Simulation summary

NiAgIr₂ (P4/mmm, No. 123) by PET-OMat-S (machine-learned potential) (remark: without LO-TO splitting) -> highest zone-center phonon 224 cm⁻¹
B2 ScRu (Pm-3m) by r2SCAN meta-GGA -> electron-phonon coupling constant λ 0.369, electrons' mean free path at 300 K 11.04 nm
marcasite-type OsAs₂ by PET-OMAD-S (machine-learned potential) -> volume 16.9 Å³ per atom; vs experiment: volume = 16.82 Å³/atom (diffraction)
MgZn₂O₃ (P3m1, No. 156), ε_[0001] = +1%, uniaxial by PBE+U -> theoretical smallest direct gap 2.112 eV; vs experiment: MgZn2O3 (alloy, P63mc): band gap = 3.99 eV (film, optical transmission)
gallium (Ga) (Cmce, No. 64), ε_[100] = +1%, uniaxial by GGA-PBEsol -> electron-phonon coupling constant λ 0.461, electrons' mean free path at 300 K 12.11 nm; vs experiment: unstrained Ga (Cmce): electron–phonon coupling constant = 0.42 (empirical value)
zinc-blende ZnS (F4̄3m, No. 216), under biaxial strain of +3% in the (001) plane by PET-OMat-S (machine-learned potential) -> energy relative to the unstrained cell 9.703 meV/atom, mean in-plane stress, positive in tension 2.475 GPa
chalcopyrite-type LiPN₂, ε_[100] = +1%, uniaxial by AM05 -> theoretical band gap 3.72 eV
AlB2-type HfB2 (P6/mmm), at 10 GPa by r2SCAN meta-GGA -> lowest optical phonon at the zone centre (negative if imaginary) 470.0 cm⁻¹, resistivity from phonons at 300 K (in the basal plane) 4.077 μΩ cm, resistivity from phonons at 300 K (along c) 4.966 μΩ cm, electron-phonon coupling constant λ 0.126, electrons' mean free path at 300 K 52.02 nm; vs experiment: HfB2 (P6/mmm) at ambient pressure: resistivity = 11 μΩ cm, resistivity = 10 μΩ cm
zinc silicon nitride (ZnSiN₂) (R3m, No. 160), under biaxial strain of +0.75% in the (0001) plane by DFT-LDA -> hole mass (harmonic mean over directions) 0.591 m_e
laurite (ruthenium disulfide), fixed CuS₂ cell by GGA-PBEsol -> theoretical band gap 0.51 eV; vs experiment: unstrained RuS2 (laurite, Pa-3): band gap = 1.4 eV (approximate value)
zinc-blende ZnSe (F-43m), -2.4% uniaxial strain along [001] by Stillinger-Weber (force field) -> energy relative to the unstrained cell 2.491 meV/atom, uniaxial stress, positive in tension -1.446 GPa
LaBi2O4Cl (P4/mmm) by GW (G0W0 from PBE) -> theoretical band gap 1.91 eV; vs experiment: LaBi2O4Cl (P21/c): band gap = 2.79 eV (powder, optical absorption edge)